Simulation summary

Formula	Symmetry	Case	observed	Theory	Remark	Result
SnGe₄SiN₈	Pm	-2.4% strain along the [100] axis, no transverse cell relaxation	-	HSE06@PBE	-	calculated electronic band gap 3.5 eV
Mg3Zn4S2Se5	R3m	-	-	PET-OMAD-S (machine-learned potential)	-	C44 15.99 GPa
K₂CO₃	P6₃/mmc	uniaxial [0001] strain of +1.5%	-	PBE	-	avg. transverse strain εT -0.310 %
Hf₂MoSi₆	I4/mmm	-	-	r2SCAN	-	enthalpy of formation -0.3 eV/atom
Mg₂Cd₄ZnSe₇	R3m	uniaxial [0001] strain of +1%	-	PBEsol	-	electron effective mass 0.09 m_0
NiNb2O6	P-1	on the lattice of NiV2O6	unstrained NiNb2O6 (columbite-type orthorhombic, Pbcn): band gap = 2.2 eV	vdW-DF-C09	-	calculated electronic band gap 0.4 eV
Cu₃Pt	Fm3̄m	-	Cu3Pt (Pm-3m): formation enthalpy = -43.2 kJ/mol, or -0.112 eV per atom	PBE	-	enthalpy of formation -0.1 eV/atom
AlPS₄	P4̄2c	+2% biaxial strain parallel to (001)	unstrained AlPS4 (P222): volume = 23.99 Å³/atom (diffraction)	PET-MAD-S 1.6+D3(BJ) (machine-learned potential)	-	atomic volume 24 Å³ per atom
Ba₂HgO₃	C2/c	-	-	PBE	-	enthalpy of formation -2.0 eV/atom
alumotantite (AlTaO₄)	-	-	-	HSE06@PBE	-	calculated direct band gap 5.235 eV
AlSb	F-43m	-	Poisson's ratio = 0.268 (isotropic average of measured elastic constants), Knoop hardness = 4 GPa, longitudinal speed of sound = 4.85 km/s (298 K), transverse speed of sound = 2.84 km/s, Debye temperature = 292 K (zincblende, 300 K)	PBE	-	νH 0.257; calculated Vickers hardness (empirical relation) 4.345 GPa; vL (polycrystal) 4.640 km s⁻¹; S-wave velocity of the polycrystalline material 2.655 km s⁻¹; Debye temperature derived from elastic moduli 281.8 K
PdZnPb₂O₆	R3	-	-	PBEsol	without LO-TO splitting	ω_max(Γ) 557 cm^-1
3C-GaP	-	uniaxial [110] strain of +1%	unstrained GaP (F-43m): hole mass = 0.6 m_e (weighted average)	LDA	-	hole conductivity effective mass (directional harmonic mean) 0.209 m_0; strain energy Es 0.873 meV atom⁻¹; uniaxial tensile stress (negative in compression) 1.393 GPa
HfTi₃Si₄	Pm	+1.5% biaxial strain parallel to (001)	-	PBEsol	-	atomic volume 15 Å³ per atom
CdCoO₂	Pmc2₁	-	-	PET-OMat-S (machine-learned potential)	without LO-TO splitting	ω_max(Γ) 501 cm^-1
Mo2NbCN2	P3m1	-	-	PBE	-	c-axis resistivity–mean free path product 17.59 10⁻¹⁶ Ω m²